Tl6WO12 (R-3)
functional: HSE
calculated band gap: 1.42 eV

melilite-type Sr2MnSi2O7
functional: HSE
calculated band gap: 4.33 eV

orthorhombic Zr3N4 (#62)
functional: HSE
calculated band gap: 1.99 eV
measured: band gap = 1.8 eV (optical absorption)

rhombohedral InSiSe3 (#148)
functional: G0W0 with spin-orbit coupling
calculated band gap: 1.88 eV

rhombohedral Rb2GeTeO6 (#146)
functional: HSE
calculated band gap: 4.58 eV

orthorhombic Sm3GaS6 (#36)
functional: HSE
remark: 4f levels left out
calculated band gap: 2.96 eV

Bi2TiO5 (Pnma)
functional: DD-r2SCANH with spin-orbit coupling
calculated band gap: 3.92 eV

triclinic Ag12Zn11In12HfSe36 (#1)
functional: HSE
calculated band gap: 0.47 eV

monoclinic Mg6Se5S (#12)
functional: G0W0 with spin-orbit coupling
calculated band gap: 3.54 eV

gamma-Ca2SiO4 (Pnma)
functional: GW (G₀W₀@r2SCAN)
calculated band gap: 7.23 eV

tetragonal Sr3ZrO5 (#140)
functional: HSE
calculated band gap: 4.12 eV

InGa3Se4 (P3m1)
functional: DD-r2SCANH with spin-orbit coupling
calculated band gap: 1.88 eV

tetragonal TlBa8Ag7Te8F8 (#119)
functional: HSE
calculated band gap: 1.84 eV

cubic ordered Mg0.25Zn0.75O (#221)
functional: HSE
calculated band gap: 3.05 eV
measured: Mg0.25Zn0.75O (alloy, wurtzite, P63mc): band gap = 3.8 eV (film, 300 K, optical absorption)

triclinic Bi3SiS6 (#2)
functional: HSE
calculated band gap: 1.50 eV

SrWN3 (C2/m)
functional: HSE
calculated band gap: 2.18 eV

rhombohedral Zr2BS (#166)
functional: r2SCAN+rVV10
calculated band gap: 0.00 eV

orthorhombic CdAlBO4 (#62)
functional: r2SCAN+rVV10
calculated band gap: 3.66 eV

trirutile MgSb2O6
functional: evGW0
calculated band gap: 4.18 eV
measured: optical gap = 4.3 eV (powder, optical)

Sr7Ca2Mn3V2O20 (C2/m)
functional: r2SCAN+U
calculated band gap: 2.53 eV

monoclinic Lu31ScO32(O2)16 (#8)
functional: HSE
calculated band gap: 5.88 eV

trigonal Li2BaMg(PO4)2 (#147)
functional: HSE
calculated band gap: 7.90 eV

cubic Mg16GeC7 (#225)
functional: r2SCANh
calculated band gap: 0.66 eV

kesterite CuZn2InS4
functional: TASK
calculated band gap: 1.87 eV

triclinic Cs12Pb11GaBr24Cl12 (#1)
functional: r²SCAN
calculated band gap: 0.90 eV

Mo2GaC MAX phase
functional: r²SCAN
calculated band gap: 0.00 eV
measured: band gap = 0 eV (MAX phase, a metal, no gap)

hexagonal Ag2HfF6 (#189)
functional: HSE
calculated band gap: 4.57 eV

triclinic Ga3Al8BiP12 (#1)
functional: B3LYP
calculated band gap: 1.41 eV

La17LuBi6O36 (P1)
functional: r2SCANh
calculated band gap: 3.71 eV

monoclinic AgCdAlTe3 (#8)
functional: DD-r2SCANH with spin-orbit coupling
calculated band gap: 1.51 eV

tetragonal NdZnSbO (#129)
functional: HSE
remark: 4f levels left out
calculated band gap: 0.85 eV

orthorhombic Ta2Ni3S8 (#55)
functional: HSE
calculated band gap: 1.02 eV